Simulation summary

W2Si3Ge [Amm2] (+2.4% biaxial strain in the (001) plane, other dimensions held) was studied in r2SCAN meta-GGA, where its calculated VBM–CBM gap equals 0.00 eV.

Within MACE-MPA-0 (machine-learned potential), HfZr [P-6m2] (at 3 GPa) is found to have a wavenumber of the lowest-lying optical phonon at the Brillouin zone centre (negative if imaginary) of 63.01 cm-1.

Within EAM (force field), PtAu2 [Cmcm] is found to have an average volume per atom of 16.3 Å^3/atom.

Mg2ZnO3 [P-6m2] (-1.2% uniaxial strain along [1-100]) was studied in DFT (PBEsol), where its average volume per atom equals 11.2 Å^3/atom.

LiSb2 [Cmcm] was studied in DFT-LDA, where its calculated VBM–CBM gap equals 0.00 eV.

Na [Im-3m] was studied in DFT-LDA, where its average volume per atom equals 33.0 Å^3/atom. In the lab, it shows a volume of 39.49 Å³/atom (293 K, diffraction).

Within PET-OMat-S (machine-learned potential), BAlAs2 [P3m1] is found to have a bulk modulus B0 of 82 GPa.

Within DFT (PBEsol), Ba3TaTi2O9 [P4/mmm] (-2% biaxial strain in the (001) plane) is found to have a mean density of states in a window of roughly ±0.4 eV centred on EF of 0.178 states/eV per atom, an energy relative to the unstrained structure of 13.59 meV/atom and a mean in-plane normal stress in the tension-positive convention of -8.466 GPa.

Within SevenNet-l3i5 (machine-learned potential), W6MoN7 [Cm] is found to have an average volume per atom of 10.4 Å^3/atom.

AgAu2 [Immm] (-4.5% biaxial strain in the (001) plane) was studied in EAM (force field) (remark: without LO-TO splitting), where its top zone-centre optical mode equals 144 cm-1.

SnGeO4 [P321] (on the lattice of SnSiO4) was studied in DFT (PBEsol), where its calculated minimum direct energy gap equals 2.366 eV.

Within WC, LiCo6B4 [P-6m2] (on the lattice of LiCo6P4) (remark: doubtful: a control may not isolate what it is meant to, or may not be quite as described) is found to have a mean density of states in a window of roughly ±0.4 eV centred on EF of 1.077 states/eV per atom.